First-principles data

With r2SCAN, we obtain for Sr2C2I (C2/m) an E<sub>form</sub> of -0.8 eV per atom.
With GW (G₀W₀@r2SCAN), we obtain for Ba<sub>2</sub>AlSbO<sub>6</sub> (Fm-3m, #225) a calculated energy band gap of 3.9 eV.
Calculations on TiPtSb (F-43m, #216) with r2SCAN+rVV10 yield an E<sub>form</sub> of -0.7 eV per atom.
With isotropic Eliashberg theory in PBEsol, we obtain for ZrTiAl<sub>6</sub> (Fm-3m, #225) a superconducting critical temperature T<sub>c</sub> from the isotropic Eliashberg equations of 0.2 K.
Calculations on Ca(SCN)<sub>2</sub> (C2/m, #12) with HSE06, on the structure from r2SCAN yield an ion-clamped dielectric constant from the HSE06 hybrid functional of 3.30.
Calculations on Li<sub>2</sub>BaCu<sub>2</sub>Si<sub>2</sub> (R-3m, #166) with r2SCAN yield an E<sub>form</sub> of -0.3 eV per atom.
With the Bethe-Salpeter equation (on r2SCAN's bands), we obtain for Ba<sub>3</sub>SiO<sub>5</sub> (I4/mcm, #140) a total oscillator strength f<sub>tot</sub> of the first bright exciton of 0.24 per nm³, an exciton singlet–triplet splitting of 7.7 meV, an oscillator strength of the first bright exciton along its strongest polarization direction of 0.7 per nm³, a BSE binding energy of the lowest singlet exciton of 0.669 eV, a splitting between the lowest singlet and the lowest bright exciton of 376 meV and an energy of the first non-dark singlet exciton relative to the lowest singlet of 376 meV.
As measured, AcCl3 (P63/m) has a volume of 28.74 Å³/atom (diffraction). Calculations on AcCl<sub>3</sub> (P6<sub>3</sub>/m, #176) with r2SCAN yield a V/N of 29 Å³ per atom.
Calculations on Cu<sub>2</sub>AgAu<sub>7</sub>AlO<sub>2</sub> (R3m, #160) with r2SCAN+rVV10, from the Fermi surface yield a ⟨ħω_p⟩ of 6.43 eV.
With PBE, we obtain for NbNi<sub>2</sub>Si<sub>2</sub> (I4/mmm, #139) a smallest principal plasma frequency of 3.18 eV, a largest principal value of the plasma frequency tensor of 4.20 eV, an rms Fermi velocity of 3.37 10⁵ m/s, an electron mean free path–resistivity product λρ_0 of 14.0 10⁻¹⁶ Ω m², a product of bulk resistivity and mean free path along the most favourable axis of 11.3 10⁻¹⁶ Ω m² and a highest ρλ among the transport axes of 15.9 10⁻¹⁶ Ω m².
Calculations on AgAl2 (I4/mmm) (wavelength: 633, thickness: 10) with PBEsol, from the optical spectrum yield a plasma frequency of the Drude term of 9.83 eV.
Calculations on Zr<sub>2</sub>CO (R-3m, #166) with PBEsol yield a bulk resistivity at room temperature of 15 μΩ·cm.
With r2SCAN, we obtain for YThPt<sub>2</sub>Ge<sub>4</sub> (Immm, #71) a spin polarization of the current (negative for minority spin) of 0.0 %, a smallest principal plasma frequency of 2.11 eV, a largest principal value of the plasma frequency tensor of 3.67 eV, an electron mean free path–resistivity product λρ_0 of 31.8 10⁻¹⁶ Ω m², a product of bulk resistivity and mean free path along the most favourable axis of 22.5 10⁻¹⁶ Ω m² and a highest ρλ among the transport axes of 55.2 10⁻¹⁶ Ω m².
When AlB2 (P6/mmm) is measured, the formation enthalpy is -16 kcal/mol (298 K). With the RPA on formation and cohesion (on PBE's orbitals), we obtain for AlB<sub>2</sub> (P6/mmm, #191) a compound formation energy from RPA total energies of -0.06 eV per atom and an atomisation energy per atom within the random phase approximation (RPA) of 4.83 eV per atom.
With HSE06, we obtain for K<sub>2</sub>SiSb<sub>2</sub> (Ibam, #72) a calculated energy band gap of 1.1 eV.
Calculations on NaRaCoH6 (F-43m) with r2SCAN yield a V/N of 13 Å³ per atom.
With phonons alone in PBEsol, at 300 K, we obtain for Pa<sub>2</sub>AsP (R-3m, #166) an electronic mean free path ℓ at room temperature of 15.8 nm.
With r2SCAN+rVV10, we obtain for Sb<sub>2</sub>Se<sub>2</sub>S (R-3m, #166) an E<sub>form</sub> of -0.3 eV per atom.
Calculations on NaHSe (R3m) with r2SCAN yield an electron effective mass of 0.29 m₀.
Calculations on Mg2AgGe (Fm-3m) with r2SCAN yield an E<sub>form</sub> of -0.1 eV per atom.
With LDA, we obtain for Sc<sub>2</sub>ZrO<sub>5</sub> (P-1, #2) an ε(0) of 21.
Calculations on BaCu<sub>4</sub>Sb<sub>12</sub> (Im-3, #204) with a learned potential, quasi-harmonic to first order, on a structure that the potential relaxed and DFT didn't yield an average linear thermal expansion coefficient at room temperature (machine-learning potential) of 13.9 ×10⁻⁶ K⁻¹, a mean linear thermal expansion coefficient from 300 to 1000 K predicted by a machine-learning potential of 14.2 ×10⁻⁶ K⁻¹, a Grüneisen parameter γ at room temperature (MLIP) of 1.69, a (∂P/∂T)_V at room temperature from a machine-learned interatomic potential of 2.74 MPa/K, a linear thermal expansion coefficient along the a axis at room temperature from a machine-learning potential of 13.9 ×10⁻⁶ K⁻¹ and an α<sub>b</sub> (300 K, MLIP) of 13.9 ×10⁻⁶ K⁻¹.
With HSE06, we obtain for KAsO2 (Ama2) an ε(0) of 8.
Calculations on PdPtI<sub>8</sub> (Pmmm, #47) with rev-vdW-DF2 yield a total magnetic moment per atom of 0.0 μB/atom.
Calculations on CaMn<sub>2</sub>As<sub>2</sub> (P-3m1, #164) with r2SCAN+rVV10 yield a hole effective mass in the heaviest direction of 1.36 m₀, a VB1–VB2 splitting at the VBM of 0.00 eV, a smallest splitting between the lowest and next conduction bands near the conduction band minimum of 0.85 eV and a minimum VB1–VB2 splitting over states near the VBM of 0.00 eV.
Calculations on LiAuTe (F-43m, #216) (element: Te) with PBEsol, harmonic yield a DFT-PBEsol per-axis ⟨u²⟩^(1/2) of Te at T = 298 K of 0.105 Å.
With r2SCAN, we obtain for Ra<sub>2</sub>BaI<sub>3</sub>F<sub>3</sub> (Pmmn, #59) an ε(0) of 9.
As measured, IrCuB (Fdd2) has a volume of 11.74 Å³/atom (diffraction). Calculations on IrCuB (Fdd2) with a learned potential, on a structure that the potential relaxed and DFT didn't yield a MLIP-relaxed volume (no DFT relaxation) of 11.61 Å³ per atom, a formation energy from a machine-learning potential on its own relaxed structure without DFT relaxation of -0.149 eV per atom and a MLIP energy above competing phases (MLIP-relaxed structure, no DFT relaxation) of -25 meV/atom.
With r2SCAN, of the electrons alone, at long wavelengths, we obtain for RbCu2I3 (Cmcm) a refractive index anisotropy (Δn) of 0.023 and a refractive index (RI) of 2.032.
With HSE06, we obtain for ThMg2Sn2 (P-3m1) a calculated energy band gap of 0.0 eV.
Calculations on pyrite-type RhS<sub>2</sub> with PBEsol yield a mass density of 6.11 g/cm^3 and a density of states at the Fermi energy of 0.76 per eV per atom.
With r2SCAN, we obtain for La<sub>3</sub>Cu<sub>3</sub>P<sub>4</sub> (I-43d, #220) a total magnetic moment per atom of 0.0 μB/atom.